Q: What does DFT-r2SCAN give for Cd3 Li6 Tl1 [No. 11]?
A: The atomic volume is 18.2 Å3/atom.

Q: What does DFT-r2SCAN give for FeCr2S4 [C2/m]?
A: The atomic volume is 16.9 Å3/atom.
When FeCr2S4 (Fd-3m) is measured, the volume is 17.83 Å³/atom (diffraction).

Q: What does r2SCAN+rVV10 give for As1 N1 Sr2 Zn1 [No. 11]?
A: The atomic volume is 22.3 Å3/atom.

Q: What does r2SCAN+U give for Mn3 O10 Sr4 [No. 64]?
A: The atomic volume is 12.6 Å3/atom.
When it is measured, the volume is 12.58 Å³/atom (293 K, diffraction).

Task: estimate the DFT-r2SCAN result for bcc Mo.
Answer: atomic volume 15.7 Å3/atom
When it is measured, the volume is 15.57 Å³/atom (diffraction).

Task: estimate the DFT-r2SCAN result for In1 Pa1 [No. 187].
Answer: atomic volume 24.7 Å3/atom

Task: estimate the r2SCAN+rVV10 result for alpha-PrB3O6.
Answer: atomic volume 10.2 Å3/atom
When it is measured, the volume is 10.23 Å³/atom (diffraction).

Task: estimate the DFT-r2SCAN result for Ga1 Ge1 Ti1 [No. 63].
Answer: atomic volume 15.8 Å3/atom

Q: What does DFT-r2SCAN give for 2H-AlN?
A: The atomic volume is 10.4 Å3/atom.
In the lab, AlN (P63mc) shows a volume of 10.43 Å³/atom (diffraction).

Q: What does DFT-r2SCAN give for NbAs [Pnma]?
A: The atomic volume is 18.1 Å3/atom.
Experiment gives NbAs (I41md) a volume of 17.39 Å³/atom (diffraction).

Task: estimate the DFT-r2SCAN result for N1 Ti3 [No. 194].
Answer: atomic volume 13.6 Å3/atom

Task: estimate the DFT-r2SCAN result for Ir1 O6 Sr3 [No. 14].
Answer: atomic volume 14.7 Å3/atom

Task: estimate the r2SCAN+rVV10 result for LiAcBi [P-6m2].
Answer: atomic volume 29.7 Å3/atom

Task: estimate the DFT-HSE06 result for orthorhombic MgGeN2.
Answer: atomic volume 11.7 Å3/atom

Q: What does DFT-r2SCAN give for Rh2 W1 Zn1 [No. 123]?
A: The atomic volume is 14.0 Å3/atom.

Q: What does DFT-r2SCAN give for ternary skutterudite Ge3Ir2S3?
A: The atomic volume is 18.1 Å3/atom.